Computed values

| Compound | Space group | Case | Functional | Remark | Result | experiment |
|---|---|---|---|---|---|---|
| C<sub>48</sub>H<sub>20</sub>Cl<sub>4</sub> | P-1, #2 | - | r2SCAN+D3(BJ) | doubtful: two programs disagree under rVV10 | cell parameter a 3.977 Å | a = 4.074, b = 14.151, c = 14.771 Å (single crystal, 200 K, single-crystal X-ray diffraction, on the paper's own axes) |
| C<sub>4</sub>H<sub>3</sub>N<sub>3</sub> | Pc, #7 | uniaxial strain ε = +4.5% along [001] | HSE06+D3 | - | cell parameter a 5.572 Å; c-axis length 10.60 Å; density 1.399 g/cc; average nearest-neighbor distance 1.136 Å; shortest H nearest-neighbour distance 1.022 Å; longest H–X distance (X = first-shell neighbor) 1.078 Å | C4H3N3 (Pc): a = 5.723, b = 3.696, c = 10.244 Å (158 K, on the paper's own axes) |
| HfZr2VN4 | Cm | -1.5% uniaxial strain along [100] | GGA-PBEsol | - | cell parameter a 5.376 Å; b-axis length 3.166 Å; c-axis length 10.34 Å; density 8.960 g/cc; average nearest-neighbor distance 2.184 Å; shortest N nearest-neighbour distance 2.107 Å | - |
| tetragonal BiOBr | P4/nmm | -4.5% biaxial strain in the (001) plane | HSE06+D3 | - | cell parameter a 3.721 Å; c-axis length 8.993 Å; density 8.130 g/cc; average nearest-neighbor distance 2.556 Å; shortest O nearest-neighbour distance 2.275 Å; longest O–X distance (X = first-shell neighbor) 2.275 Å | unstrained BiOBr (P4/nmm): density = 8.08 g/cm³ (288 K); unstrained BiOBr (tetragonal, P4/nmm): a = 3.928, c = 8.116 Å |